Within LAK, SnInAg6 [#187] is found to have a D(E) averaged from about 0.2 eV below to about 0.2 eV above EF of 0.281 states/eV per atom. face-centered cubic Ru was studied in AM05, where its D(E) averaged from about 0.2 eV below to about 0.2 eV above EF equals 1.025 states/eV per atom, its ⟨vF⟩ equals 7.026 10⁵ m/s, its G_VRH equals 212.8 GPa, its Young's modulus (Voigt–Reuss–Hill average) equals 530.1 GPa, its elastic modulus C11 equals 532.7 GPa and its elastic modulus C12 equals 254.8 GPa. When Ru (P63/mmc) is measured, the Young's modulus is 414 GPa (annealed). When Ru (hcp, P63/mmc) is measured, the shear modulus is 173 GPa (298 K, annealed). In4NAs3 [#25] was studied in HSE06 hybrid DFT, where its D(E) averaged from about 0.2 eV below to about 0.2 eV above EF equals 0.018 states/eV per atom. NiRu2Nb [#123] was studied in rSCAN, where its D(E) averaged from about 0.2 eV below to about 0.2 eV above EF equals 0.792 states/eV per atom and its ⟨vF⟩ equals 4.472 10⁵ m/s. TaNbW6 [P4/mmm] (+2% biaxial strain in the (001) plane) was studied in DFT-LDA (remark: doubtful: the k-mesh, or the interpolation on it, may be too coarse), where its D(E) averaged from about 0.2 eV below to about 0.2 eV above EF equals 0.381 states/eV per atom. Sn3Se2Te4 [P-6m2] was studied in r2SCAN+rVV10, where its D(E) averaged from about 0.2 eV below to about 0.2 eV above EF equals 0.453 states/eV per atom. Sn2Al4IrCe [#123] was studied in mBEEF (remark: doubtful: the average over energy may be far from the value at the Fermi level itself, and can even change the other way), where its D(E) averaged from about 0.2 eV below to about 0.2 eV above EF equals 0.833 states/eV per atom. Al5Cu2Ta [#139] (P = 6 GPa) was studied in rev-vdW-DF2, where its D(E) averaged from about 0.2 eV below to about 0.2 eV above EF equals 0.362 states/eV per atom. Within MS2, GaIn2P2As [#71] is found to have a D(E) averaged from about 0.2 eV below to about 0.2 eV above EF of 0.511 states/eV per atom. TaHfC2 [#166] ((10-10)-plane biaxial strain: -3%) was studied in DFT-LDA, where its D(E) averaged from about 0.2 eV below to about 0.2 eV above EF equals 0.268 states/eV per atom and its ⟨vF⟩ equals 7.362 10⁵ m/s. Within vdW-DF-C09, WSbBi [#139] (uniaxial strain ∥ [001]: +0.8%) is found to have a D(E) averaged from about 0.2 eV below to about 0.2 eV above EF of 0.447 states/eV per atom. Within r2SCAN meta-GGA, AlW3Nb3Ti [#146] (uniaxial strain ∥ [11-20]: +1.5%) is found to have a D(E) averaged from about 0.2 eV below to about 0.2 eV above EF of 0.558 states/eV per atom, a total energy per atom referenced to zero strain of 3.012 meV atom⁻¹ and an axial stress under uniaxial loading (tensile positive) of 3.786 GPa. CoTaScSi2 [#12] (+2% biaxial strain parallel to (010), zero out-of-plane strain) was studied in r2SCAN meta-GGA, where its D(E) averaged from about 0.2 eV below to about 0.2 eV above EF equals 0.629 states/eV per atom, its total energy per atom referenced to zero strain equals 14.36 meV atom⁻¹ and its average in-plane stress (tensile positive) equals 7.534 GPa. Co3CuAl4 [P2/m] (+1.2% uniaxial strain along [001]) was studied in DFT-LDA, where its D(E) averaged from about 0.2 eV below to about 0.2 eV above EF equals 0.532 states/eV per atom. Within r2SCAN meta-GGA, Zn3Sb2 [#12] ((010)-plane biaxial strain: -1.2%) is found to have a D(E) averaged from about 0.2 eV below to about 0.2 eV above EF of 0.031 states/eV per atom, a total energy per atom referenced to zero strain of 2.395 meV atom⁻¹ and an average in-plane stress (tensile positive) of -1.090 GPa. Within vdW-DF3-opt2, Pt2SrB2 [#70] is found to have a D(E) averaged from about 0.2 eV below to about 0.2 eV above EF of 0.438 states/eV per atom. Within WC, SnGe3C2 [#156] is found to have a D(E) averaged from about 0.2 eV below to about 0.2 eV above EF of 0.127 states/eV per atom. Within HSE06 hybrid DFT, SnLa3Mg2 [#65] (uniaxial strain ∥ [010]: +1.2%) is found to have a D(E) averaged from about 0.2 eV below to about 0.2 eV above EF of 0.706 states/eV per atom. Within DFT (PBEsol), CoNiCaC2 [#119] is found to have a D(E) averaged from about 0.2 eV below to about 0.2 eV above EF of 0.678 states/eV per atom, a G_VRH of 53.14 GPa, a Young's modulus (Voigt–Reuss–Hill average) of 141.3 GPa, an elastic modulus C11 of 295.5 GPa, an elastic modulus C12 of 77.25 GPa and an elastic modulus C13 of 80.74 GPa. AuFe2Y3 [#123] (in the Y3Ru2Au lattice) was studied in HSEsol, where its D(E) averaged from about 0.2 eV below to about 0.2 eV above EF equals 0.514 states/eV per atom, its near-EF spin polarization equals 1.34 % and its highest spin moment of any atom equals 3.204 Bohr magnetons. 1T-NbS2 was studied in rVV10, where its D(E) averaged from about 0.2 eV below to about 0.2 eV above EF equals 0.652 states/eV per atom and its ⟨vF⟩ equals 4.136 10⁵ m/s. Within vdW-DF-cx, AlAg2MgBa [#119] (+1% strain along [110], no Poisson relaxation) is found to have a D(E) averaged from about 0.2 eV below to about 0.2 eV above EF of 0.551 states/eV per atom. La5As4Sb [#139] was studied in r2SCAN meta-GGA, where its D(E) averaged from about 0.2 eV below to about 0.2 eV above EF equals 0.052 states/eV per atom. Within DFT-LDA, Pt2Au3 [I4/mmm] is found to have a D(E) averaged from about 0.2 eV below to about 0.2 eV above EF of 0.571 states/eV per atom. Within r2SCAN meta-GGA, MoHf3C3N [#38] is found to have a D(E) averaged from about 0.2 eV below to about 0.2 eV above EF of 0.333 states/eV per atom. GaAlZn8 [#12] ((001)-plane biaxial strain: -0.5%) was studied in r2SCAN meta-GGA, where its D(E) averaged from about 0.2 eV below to about 0.2 eV above EF equals 0.275 states/eV per atom, its total energy per atom referenced to zero strain equals 0.353 meV atom⁻¹ and its average in-plane stress (tensile positive) equals -0.695 GPa. LuMn2Ge2 [I4/mmm] was studied in SCAN+rVV10, where its D(E) averaged from about 0.2 eV below to about 0.2 eV above EF equals 0.566 states/eV per atom, its near-EF spin polarization equals -41.20 % and its highest spin moment of any atom equals 3.604 Bohr magnetons. As measured, it has an ordered moment of 2.32 μB (polycrystal, for Mn, 2 K, neutron powder diffraction). Within rev-vdW-DF2, Hf2MgC [#160] (in the MgTi2C lattice) is found to have a D(E) averaged from about 0.2 eV below to about 0.2 eV above EF of 0.696 states/eV per atom and a ⟨vF⟩ of 2.891 10⁵ m/s. Cu3Pd2Ni2Co [#99] was studied in DFT (PBEsol), where its D(E) averaged from about 0.2 eV below to about 0.2 eV above EF equals 0.938 states/eV per atom, its near-EF spin polarization equals -59.76 % and its highest spin moment of any atom equals 1.883 Bohr magnetons. C54 TiGe2 [#70] (+1% biaxial strain parallel to (010), zero out-of-plane strain) was studied in r2SCAN+SOC, where its D(E) averaged from about 0.2 eV below to about 0.2 eV above EF equals 0.345 states/eV per atom, its total energy per atom referenced to zero strain equals 3.592 meV atom⁻¹ and its average in-plane stress (tensile positive) equals 3.486 GPa. La2BiAs [P4/mmm] was studied in r2SCAN-L, where its D(E) averaged from about 0.2 eV below to about 0.2 eV above EF equals 0.068 states/eV per atom. Within DFT (PBEsol), Heusler Co2MnSi (+1.6% biaxial strain parallel to (001), zero out-of-plane strain) is found to have a D(E) averaged from about 0.2 eV below to about 0.2 eV above EF of 0.312 states/eV per atom, a ⟨vF⟩ of 5.030 10⁵ m/s, a near-EF spin polarization of 98.81 %, a highest spin moment of any atom of 2.967 Bohr magnetons, a total energy per atom referenced to zero strain of 8.668 meV atom⁻¹ and an average in-plane stress (tensile positive) of 7.911 GPa. In experiments on unstrained Co2MnSi (L21, Fm-3m), the ordered moment is 3.6 μB (for Mn).